Calculated properties

## NaCl-type SSn
PBEsol results
V/N: 24 Å³ per atom
observed: volume 24.39 Å³/atom (diffraction)

## AlF4Li (space group Cmmm)
PBE+D4 results
electron band mass: 0.62 m_0

## In5P3As2 (space group I-4m2)
r2SCAN results
theoretical minimum direct energy gap: 0.616 eV
observed: In5P3As2 (alloy, F-43m): band gap 0.93 eV (film, 4 K, photoluminescence)

## low cristobalite (O2Si)
r²SCAN+D3(BJ) results
V/N: 14 Å³ per atom
observed: volume 14.36 Å³/atom (301 K, diffraction)

## HfO9Sn3Ti2 (space group P4mm)
SevenNet-0 (machine-learned potential) results
remark: without LO-TO splitting
top zone-centre optical mode: 877 1/cm

## Mg6SeTe5 (space group Cm)
PET-MAD-S 1.6 (machine-learned potential) results
E_f: -1.1 eV per atom

## AuMn2Ni4Pd (space group Pmmm)
MACE-MPA-0 (machine-learned potential) results
E_f: -0.1 eV per atom

## InSe, 2D sheet
PBE0@PBE results
electron affinity: 3.1 eV